{"formula": "CdHgZnSe3", "sg": "P3m1", "xc": "Stillinger-Weber (force field)", "atomic volume [Å^3/atom]": 26.0}
{"formula": "Pb4SeSTe2", "sg": "P4/mmm", "xc": "GFN1-xTB (tight binding)", "atomic volume [Å^3/atom]": 27.7}
{"formula": "14H-silicon carbide", "xc": "DFT-PBEsol", "atomic volume [Å^3/atom]": 10.4, "observed": "volume 10.35 Å³/atom (diffraction)"}
{"formula": "Ge2Sb2Te5", "sg": "Cm", "case": "+1% biaxial strain in the (001) plane", "xc": "CHGNet 0.3.0 (machine-learned potential)", "atomic volume [Å^3/atom]": 31.5}
{"formula": "Ni2AuIn3", "sg": "Cccm", "case": "at 5 GPa", "xc": "DFT-PBE", "atomic volume [Å^3/atom]": 18.8}
{"formula": "PdAu2In3", "sg": "R3m", "xc": "PET-MAD-S 1.6 (machine-learned potential)", "atomic volume [Å^3/atom]": 22.2}
{"formula": "1T-SnSSe", "case": "(0001)-plane biaxial strain: +1%", "xc": "PBE+D3(BJ)", "atomic volume [Å^3/atom]": 24.3}
{"formula": "NaAgO", "sg": "I4/mmm", "xc": "PET-OMAD-S (machine-learned potential)", "atomic volume [Å^3/atom]": 17.0, "observed": "volume 17.43 Å³/atom (diffraction)"}
{"formula": "Hf3ZrS8", "sg": "Immm", "xc": "MACE-MPA-0 (machine-learned potential)", "atomic volume [Å^3/atom]": 22.6}
{"formula": "SrCa4S5", "sg": "R-3m", "xc": "DFT-PBEsol", "atomic volume [Å^3/atom]": 23.2}
{"formula": "CrSi2-type HfSn2", "case": "(0001)-plane biaxial strain: +1.2%", "xc": "DFT-PBEsol", "atomic volume [Å^3/atom]": 22.2}
{"formula": "MnZnSe2", "sg": "R3m", "xc": "DFT-PBE", "remark": "not the ground state", "atomic volume [Å^3/atom]": 24.7}
{"formula": "Pd2Au2In3Sn", "sg": "Amm2", "case": "uniaxial strain ∥ [001]: +2.4%", "xc": "MACE-MPA-0 (machine-learned potential)", "atomic volume [Å^3/atom]": 20.6}
{"formula": "Sc5SbSe2Te7", "sg": "P3m1", "xc": "r²SCAN+D3(BJ)", "atomic volume [Å^3/atom]": 28.9}
{"formula": "Hg2STe", "sg": "R-3m", "case": "pressurized to 3 GPa", "xc": "DFT-PBEsol", "atomic volume [Å^3/atom]": 22.8}
{"formula": "GdNiAl3", "sg": "I4mm", "xc": "DFT-PBEsol", "atomic volume [Å^3/atom]": 17.7}